First-principles data

K2SO4 [Pnma]
functional: B3LYP
a-axis lattice constant: 7.567 angstrom
unit-cell parameter b: 5.895 angstrom
c lattice constant: 10.240 angstrom
experiment: a = 7.429, b = 5.73, c = 10.01 Å (100 K, diffraction, on the paper's own axes)

PdCrO2 [R-3m]
functional: rev-vdW-DF2
a-axis lattice constant: 2.894 angstrom
c lattice constant: 18.328 angstrom
experiment: a = 2.923, c = 18.093 Å (delafossite, 300 K, hexagonal setting, synchrotron X-ray powder diffraction)